Computed values

Q: What does HSE give for Ga2SiO5 (Pnnm)?
A: The computed minimum direct band gap is 5.40 eV.

Q: What does r²SCAN give for Ru2ZnO6 (P321)?
A: The modulus of elasticity in shear is 110 GPa and the Young's modulus E is 284 GPa.

Q: What does r²SCAN give for the (213) surface of Mg2CoH5 (I4mm) (no spin)?
A: The specific surface energy is 0.81 J m-2.

Q: What does r2SCAN+rVV10 give for Cs3TbF6 (Fm-3m)?
A: The atomic volume is 24.1 Å³/atom.
In the lab, it shows a volume of 23.53 Å³/atom (diffraction).

Q: What does r²SCAN give for Sc3Fe8Al (R3m)?
A: The incompressibility is 117 GPa.

Task: estimate the r²SCAN result for cheremnykhite (V2Zn3Pb3TeO14).
Answer: modulus of elasticity in shear 24 GPa and Young's modulus E 63 GPa

Q: What does r²SCAN give for ScDySb (P4/nmm)?
A: The atomic volume is 25.5 Å³/atom.

Task: estimate the HSE result for ZnAg2SiTe4 (I-42m).
Answer: computed minimum direct band gap 0.93 eV and computed band gap with SOC 0.69 eV